DFT results

According to DFT-PBE, an O substitutional on N (site 2 of 2) in TaNbN [P31m] (1 out of 9) has a density of states within about 0.4 eV of the Fermi level of 0.437 states/eV per atom.

At the PET-OMAD-S (machine-learned potential) level, a neutral Ta monovacancy (site 1 of 3) in Ta2NbC3 [P-6m2] (36-atom host supercell, chemical potentials taken from the elemental phases) shows a formation energy of 5.35 eV.

According to DFT (LDA), the (11-20) Al2PAs surface [R3m] (thickness t = 5.9 Å) has an ionization energy of 5.62 eV.

According to rev-vdW-DF2, a Br substitutional on Se (site 6 of 6) in WMoSSe3 [P3m1] (1 out of 18) has a lattice constant a of 3.263 Å, a lattice constant c of 25.78 Å, a mean distance from the doped site to its 3 nearest neighbours of 2.650 Å and a change in volume per atom of -0.292 %.

According to PET-OMat-S (machine-learned potential), Sn3SeS5 [R3] (remark: doubtful: it includes the strain energy of another functional's geometry) has an energy of mixing from SnS2 and SnSe2 in the P-3m1 structure of 3.774 meV/atom.

As measured, Y (P63/mmc) has a volume of 33.01 Å³/atom (diffraction). At the SevenNet-0 (machine-learned potential) level, hcp yttrium [P6_3/mmc] shows a volume of 32.5 Å³/atom.

In the lab, bulk AlN (zinc blende, F-43m) shows a band gap of 5.34 eV (indirect). According to DFT-r2SCAN, the (110) surface of AlN [F-43m] (13.8 Å film) has a calculated band gap of 3.30 eV.

At the MACE-MPA-0 (machine-learned potential) level, TiWO5 [Pmn21] shows a lowest optical phonon at the zone centre (negative if imaginary) of 35.92 cm⁻¹.

According to PBE+D3(BJ), a 2D sheet of ReSTe [P6_3mc] (number of layers: 1) has a cleavage energy of 0.68 J/m2.

According to DFT-r2SCAN, a Sn substitutional on In in ScCu2InO4 [P-3m1] (biaxial ε_∥ = -1% on (0001), doping level 1/4) has a substitution energy of 1.29 eV.

At the DFT-PBE level, Ni3IrGe2Si2 [I4mm] shows a lattice constant a of 4.632 Å, a lattice constant c of 9.808 Å, a density of 8.993 g/cm³, a mean distance to the nearest neighbour of 2.429 Å and a shortest distance between two atoms of 2.397 Å.

According to DFT-PBE, the (11-20) surface of cadmium germanium nitride (CdGeN2) [R3m] (thickness t = 5.0 Å) has an ionization energy of 5.25 eV.

According to DFT-r2SCAN, an O substitutional on N (site 3 of 8) in GeSi5N8 [Pm] (1 out of 16) has a largest spin moment on one atom of 0.148 μB.

At the SevenNet-l3i5+D3(BJ) (machine-learned potential) level, Si substituting for Al in InAlO3 [P63/mmc] (1 in 6) shows a substitution energy of 2.04 eV.

At the DFT-PBEsol level, a slab model of the (110) surface of tantalum (Ta) (thickness of about 14 Å, with substitution of the outermost Ta by Fe) shows a density of states within about 0.2 eV of the Fermi level of 1.258 states/eV per atom, a spin polarisation near the Fermi level of -23.87 % and a largest spin moment on one atom of 2.240 μB.

At the DFT-PBEsol level, a neutral Ga-on-Au antisite defect in AuGaAl [I-4m2] (referenced to the elemental phases, 24 atoms per supercell, biaxial ε_∥ = +4.5% in (001)) shows a formation energy of 1.05 eV.

According to DFT-r2SCAN, the (11-20) AlB2-type ThAl2 surface (thickness t = 4.4 Å) has a surface energy of 1.54 J/m2.

According to DFT-PBEsol, the (010) ZnAsS surface [Pnma] (thickness t = 3.7 Å) has an ionization energy of 5.03 eV.

When NaBiO3 (R-3) is measured, the optical gap is 2.6 eV (at an unstated temperature). According to DFT-PBEsol, ilmenite sodium bismuthate has a calculated widest gap near the Fermi level of 1.234 eV and a calculated gap between filled and empty levels of 1.234 eV.

According to PBE+D3(BJ), BiSbSeTe2 [R3m] (+1.5% biaxial strain in the (0001) plane) (remark: doubtful: the k-points may have missed a band edge, or a crossing of bands) has a calculated widest gap near the Fermi level of 0.238 eV and a calculated gap between filled and empty levels of 0.238 eV.

At the r2SCAN+rVV10 level, a 2D sheet of gold(I) sulfate (Au2SO4) [Fddd] (number of layers: 1) shows an electron affinity of 3.89 eV.

At the DFT-PBEsol level, the (11-20) GaAl2As3 surface [P3m1] (thickness t = 10.0 Å) shows an ionization energy of 5.21 eV.

According to DFT (LDA), a Ga substitutional on Sn (site 2 of 2) in ZrTiSn2S8 [P3m1] (1 out of 6) (remark: doubtful: the moment doesn't fit the electron count, so bands are partly filled on this k-mesh) has a calculated gap between filled and empty levels of 0.000 eV.

At the MS2 level, a slab model of the (001) surface of MgZnO2 (roughly 11 angstroms thick) shows an ionization energy of 4.47 eV.